Calculated properties

1. trigonal BaZrPd2Sb2 [P-3m1, #164]: PET-OMAD-S (machine-learned potential) C44 37.71 GPa, Poisson's ratio (Voigt–Reuss–Hill average) 0.298, polycrystalline P-wave velocity 3.885 km s⁻¹, v_t (polycrystal) 2.082 km s⁻¹, θ_D from elastic constants 240.7 K
2. NaSr4B3N6 [Im-3m]: HISS polycrystalline P-wave velocity 6.096 km s⁻¹, v_t (polycrystal) 3.459 km s⁻¹, θ_D from elastic constants 462.7 K
3. PdIn4 [P4/nbm], (001) surface, 5.8 Å film: PBEsol density of states within about 0.2 eV of the Fermi energy 0.559 states/eV per atom
4. AlB2-type ScZn2 (11-20) surface, 8.6 Å film: LDA (remark: doubtful: it includes the strain energy of another functional's geometry) surface energy γ 1.80 J m-2
5. orthorhombic Ir3Ru [Fmmm, #69]: r2SCAN density of states within about 0.4 eV of the Fermi energy 0.895 states/eV per atom
6. InGaAl3P5 [P1], neutral Al vacancy (site 2 of 3), 40-atom cell, from the pure elements: r2SCAN formation energy E_f 5.36 eV
7. monoclinic Mn2SnS6 [C2/m, #12], 2D slab, 2 layers: r2SCAN+rVV10 ionization potential 6.45 eV
8. rhombohedral AgSnCl3 [R-3, #148]: PET-MAD-S 1.6 (machine-learned potential) lowest optical-branch frequency at the BZ center (negative for an imaginary mode) 40.39 cm⁻¹
9. trigonal BaMnWO6 [P312, #149]: PBEsol maximum spin magnetic moment on a single atom 2.522 μB
10. monoclinic CsLiHgSe2 [C2/m, #12]: r2SCAN cell length a 6.401 Å, lattice parameter b 14.95 Å, lattice constant c 6.440 Å
11. tetragonal MgYSc2O [P4/mmm, #123], V_{O}⁰ center, 30-atom cell: r2SCAN density of states within about 0.4 eV of the Fermi energy 0.796 states/eV per atom
12. Hf2In5 [P4/mbm]: PBEsol formation energy from the elements -0.21 eV per atom
13. trigonal Ru3Rh4Co7 [P3m1, #156], Cu_{Rh} center (site 4 of 4), 8.33% Cu: r2SCAN density of states within about 0.4 eV of the Fermi energy 1.012 states/eV per atom, spin polarization near E_F -19.93 %, total magnetic moment per cell 40.77 μB, maximum spin magnetic moment on a single atom 2.041 μB
14. orthorhombic PdGeS3 [Cmc21, #36]: r2SCAN+rVV10 theoretical E_g (direct) 1.199 eV
15. tetragonal Ga2Te5 [I4/m, #87]: PBEsol+D3(BJ) electron band mass 0.12 mₑ
16. W [Im-3m], Gd substituting for W, 1 in 32: PBEsol (remark: doubtful) substitutional energy 1.93 eV
17. AgCuAl2S4 [I-42m], In substituting for Al, 1 in 8: LDA (remark: doubtful: it includes the strain energy of another functional's geometry) substitutional energy 1.38 eV
18. AgCuIn2Bi2 [F222], (110) surface, 9.7 Å film: r2SCAN mean nearest-neighbour distance 2.777 Å, slab thickness d between the centres of the outermost atoms 9.260 Å, minimum interatomic distance 2.702 Å
19. cubic TiNbVIr (110) surface [F-43m, #216], 10.9 Å film: r2SCAN+SOC density of states within about 0.2 eV of the Fermi energy 0.858 states/eV per atom
20. chalcopyrite AgAlSe2, Ta_{Al} center, 1 in 8: PBE0 (remark: doubtful) theoretical largest energy gap near the Fermi level 1.258 eV [experiment: undoped AgAlSe2 (chalcopyrite, I-42d): band gap = 2.55 eV]
21. triclinic Ti4FeCoIn2 [P-1, #2]: vdW-DF-C09 theoretical electronic band gap 0.00 eV
22. tetragonal Ir2ZnGa (110) surface [P4/mmm, #123], 6.4 Å film: TM theoretical electronic band gap 0.00 eV
23. cubic TaCo7 [Fm-3m, #225], V_{Co}⁰ center (next to 12 Co), 32-atom cell: r2SCAN density of states within about 0.4 eV of the Fermi energy 0.692 states/eV per atom, spin polarization near E_F -71.97 %, maximum spin magnetic moment on a single atom 2.076 μB
24. tetragonal RbMgAgTe2 (100) surface [I-4m2, #119], 13.4 Å film: PBEsol CBM depth below vacuum 2.90 eV
25. monoclinic ordered In0.375Ga0.625P0.875Sb0.125 [Pm, #6], Ti_{In} center (site 2 of 3), 1 in 6: r2SCAN total magnetic moment per cell 0.997 μB, maximum spin magnetic moment on a single atom 0.791 μB
26. VW2B2 [P4/mbm], C substituting for B, 1 in 12: r2SCAN+SOC density of states within about 0.4 eV of the Fermi energy 0.435 states/eV per atom
27. NiAs-type AlAs [P63/mmc]: PBEsol average volume per atom 18.1 Å3/atom [experiment: AlAs (F-43m): volume = 22.67 Å³/atom (diffraction)]
28. triclinic In5GaAs2Sb4 [P1, #1]: r2SCAN cell length a 4.484 Å, lattice parameter b 8.980 Å, lattice constant c 9.994 Å
29. monoclinic LaSc3Al8 [Cm, #8], Mg_{Sc} center (next to 12 Al, 3 La and 1 Sc), 1 in 9: r2SCAN cell length a 9.423 Å, lattice parameter b 5.440 Å, lattice constant c 9.543 Å, ⟨d_NN⟩ (dopant site, 16-fold coordination) 3.303 Å, per-atom volume change ΔV/V_0 0.347 %
30. rhombohedral InSe, Zn_{Se} center (site 2 of 2), 1 in 14: rVV10 (remark: doubtful) substitutional energy 2.30 eV
31. rhombohedral Sc4PdZnAl2 [R-3m, #166]: HSE06 density of states within about 0.4 eV of the Fermi energy 0.421 states/eV per atom
32. VGeO4 [I41md], (110) surface, 6.6 Å film: PBEsol surface energy γ 0.91 J m-2